* niobium selenide (Nb2Se5) (#12): SevenNet-l3i5 (machine-learned potential) volume 34.8 Å³ per atom
* zinc-blende indium arsenide (#216): PBE lattice constant a 6.188 Å, density 5.318 g/cm³, mean distance to the nearest neighbour 2.680 Å, shortest distance from As to its first shell of neighbours 2.680 Å, longest distance from As to its first shell of neighbours 2.680 Å; vs measured: a = 6.058 Å (cubic), density = 5.5 g/cm³ (solid at its melting point)
* manganese nickel molybdenum oxide (MnNiMo2O8) (#12): r2SCAN magnetic moment 0.58 μB per atom
* ZnMn2O4 (Imma), +1% biaxial strain in the (001) plane, other dimensions held: PBE mean distance to the nearest neighbour 1.968 Å, shortest distance from O to its first shell of neighbours 1.921 Å, longest distance from O to its first shell of neighbours 2.212 Å
* magnesium zinc oxide (Mg3Zn2O5) (#166), at 4 gigapascals: HSE06 calculated smallest direct gap 4.157 eV
* defect chalcopyrite zinc indium selenide, biaxially strained by +2% in the (001) plane: PET-OMAD-S (machine-learned potential) volume 26.9 Å³ per atom; vs measured: unstrained ZnIn2Se4 (I-4): volume = 26.60 Å³/atom (diffraction)
* Al2PSb (R3m): LDA volume 24.0 Å³ per atom
* FeCoPtNi (Pmmm): PBEsol density of states within about 0.2 eV of the Fermi level 0.714 states/eV per atom, spin polarisation near the Fermi level -41.28 %, largest spin moment on one atom 2.844 μB
* wurtzite cadmium selenide: PBE volume 29.8 Å³ per atom; vs measured: volume = 28.05 Å³/atom (diffraction)
* lithium manganese phosphate (LiMnPO4) (#148): PBE+U (remark: not the ground state) magnetic moment 0.71 μB per atom
* W-Nb-Co compound WNbCo6 (#123), biaxially strained by +3.6% in the (001) plane: PBEsol density of states within about 0.2 eV of the Fermi level 1.095 states/eV per atom, energy relative to the unstrained cell 36.43 meV/atom, mean in-plane stress, positive in tension 13.39 GPa
* lithium lanthanum tungsten sulfide (LiLaW2S8) (#82): PET-MAD-S 1.6 (machine-learned potential) lowest optical phonon at the zone centre (negative if imaginary) -98.46 cm⁻¹
* Sn5Ge3C2 (Cm): PBE volume 23.7 Å³ per atom
* CuGaO2 (P4mm): r2SCAN density of states within about 0.2 eV of the Fermi level 0.350 states/eV per atom, mean Fermi velocity 5.203 10⁵ m/s
* In4GaP3Sb2 (#160), biaxially strained by -4.5% in the (11-20) plane: PBEsol lattice constant a 4.173 Å, lattice constant c 50.50 Å, density 5.437 g/cm³, mean distance to the nearest neighbour 2.515 Å, shortest distance from In to its first shell of neighbours 2.479 Å, longest distance from In to its first shell of neighbours 2.741 Å
* BaSrNb2O6 (P4/mmm): PBE+rVV10L (remark: doubtful: it includes the strain energy of another functional's geometry) formation energy -2.96 eV per atom
* molybdenum rhenium sulfide (MoReS4), 2D sheet, biaxially strained in plane by +1.6%: CHGNet 0.3.0 (machine-learned potential) lowest optical phonon at the zone centre (negative if imaginary) 102.1 cm⁻¹
* A-type gadolinium oxide, biaxially strained by +2% in the (0001) plane: PBEsol (remark: doubtful) hole mass (harmonic mean over directions) 0.990 m_e
* 3C-silicon carbide (#216), under +3% shear between [001] and [110]: GFN1-xTB (tight binding) energy relative to the unstrained cell 5.602 meV/atom, shear stress 5.311 GPa
* rock-salt lithium chloride: PBE (remark: without LO-TO splitting) highest zone-center phonon 168 cm⁻¹; vs measured: LiCl (Fm-3m): highest zone-centre phonon = 201 cm⁻¹ (film, far-infrared transmission)
* sodium lanthanum zirconium oxide (NaLaZr2O6) (#123): PBEsol shear modulus (Hill average) 77.55 GPa, Young's modulus (Hill average) 201.6 GPa, elastic constant C11 310.8 GPa, elastic constant C12 65.96 GPa, elastic constant C13 105.9 GPa
* potassium palladium lead oxide (K2PdPbO4) (#119): PBE formation energy -0.89 eV per atom
* nickel chromate (NiCrO4) (#63), -0.5% [100] uniaxial strain: r2SCAN longest distance from Ni to its first shell of neighbours 2.030 Å, mean transverse strain 0.207 %
* lead ruthenium niobium oxide (Pb2RuNbO6) (#127): PBEsol density of states within about 0.4 eV of the Fermi level 0.333 states/eV per atom, spin polarisation near the Fermi level -36.91 %, largest spin moment on one atom 0.648 μB